Calculated properties

C16H28N2O2Hg (space group C2) by rVV10 -> average electron effective mass 5.25 m_0
CoNiPt2 (space group P-6m2) by GGA-PBEsol -> volume 13.1 A^3/atom
La2Pd3CuGa4 (space group P-4m2), -0.8% [100] uniaxial strain by GGA-PBEsol (remark: doubtful) -> DOS within ~0.2 eV of EF 0.629 states/eV per atom, energy relative to the unstrained structure 0.362 meV/atom
Os2PO5 (space group I41/amd), -2% [001] uniaxial strain by GGA-PBEsol -> DOS within ~0.4 eV of EF 0.122 states/eV per atom, σ_uniaxial (tensile > 0) -2.708 GPa
MnFe5Pd2 (space group Pmmm), +2% (001) biaxial strain by GGA-PBEsol -> DOS within ~0.2 eV of EF 0.839 states/eV per atom, spin polarization around the Fermi energy -50.37 %, maximum site-projected spin moment 3.374 μ_B, energy relative to the unstrained structure 3.292 meV/atom, average in-plane stress (σxx + σyy)/2 (tensile > 0) 2.004 GPa
PbZn4S3Se2 (space group R3m) by LAK -> computed direct gap Eg,dir 1.682 eV
ScAuGa (space group P-6m2) by revTPSS -> computed band gap Eg 0.00 eV
La4ZrN5 (space group I4/m) by r2SCAN+SOC -> heat of formation -1.59 eV/atom
Y4Sb3S (space group Pmm2) by PET-OMAD-S (machine-learned potential) -> min. optical phonon freq. at Γ (imag. as negative) 59.29 cm-1
Ge5H10N2Te2 (space group C2/c), at 6 GPa by TPSSh -> computed band gap Eg 2.52 eV
BaSr2Ag4 (space group Immm) by HSE -> computed band gap Eg 0.00 eV
Sc2SSe2 (space group C2/m) by PET-MAD-S 1.6 (machine-learned potential) -> compression modulus 52 GPa
LiMnAu2 (space group Fm-3m) by TM -> net magnetization 1.04 μB/atom
Y3RuSn3Ge2 (space group P-62m), +0.75% uniaxial strain along [1-100] by PET-OMat-S (machine-learned potential) -> energy relative to the unstrained structure 0.157 meV/atom, σ_uniaxial (tensile > 0) 0.243 GPa
HfTa2Fe3 (space group P4/mmm) by r²SCAN -> aggregate shear-wave velocity VS 2.546 km/s, θD from the mean sound velocity 345.2 K
Ba2CdS3 (space group Pnma) by r²SCAN -> average electron effective mass 0.68 m_0
BrI (space group Cmcm), -1% biaxial strain in the (001) plane by rev-vdW-DF2 (remark: doubtful: it relaxed to a cell whose proportions differ from the given one's by over 8%) -> volume 35.5 A^3/atom
Zr5In2Sn (space group I4/mmm) by r²SCAN -> volume 22.2 A^3/atom
Pb2Sn2SeS3 (space group Cmmm), uniaxial [001] strain of +1%, laterally clamped by N12 -> energy relative to the unstrained structure 0.543 meV/atom, σ_uniaxial (tensile > 0) 0.907 GPa
CaPdSi2Ge (space group I4mm) by r²SCAN -> DOS within ~0.2 eV of EF 0.290 states/eV per atom
Ir2InB (space group Cmcm) by MS1 -> DOS within ~0.2 eV of EF 0.301 states/eV per atom
B27-TiB, +2.4% (010) biaxial strain by CHGNet 0.3.0 (machine-learned potential) -> volume 11.0 A^3/atom; vs measured: unstrained TiB (Pnma): volume 10.67 Å³/atom (diffraction)
ZnLa2C2 (space group I4/mmm) by WC -> reflectivity at 589 nm 51.62 %, 589 nm refractive index 2.950, k (589 nm) 2.965, 193 nm refractive index 1.842, k (193 nm) 1.379
C8H28F6N2O4V2 (space group P-1), at p = 1 GPa by rVV10 -> net magnetization 0.04 μB/atom